| formula | space group | functional | average volume per atom [A^3/atom] | lab value |
|---|---|---|---|---|
| ThOS | P4/nmm | DFT-PBE | 17.9 | volume 17.62 Å³/atom (100 K, diffraction) |
| MnSn2F6 | P4_2/m | r2SCAN+U | 22.7 | - |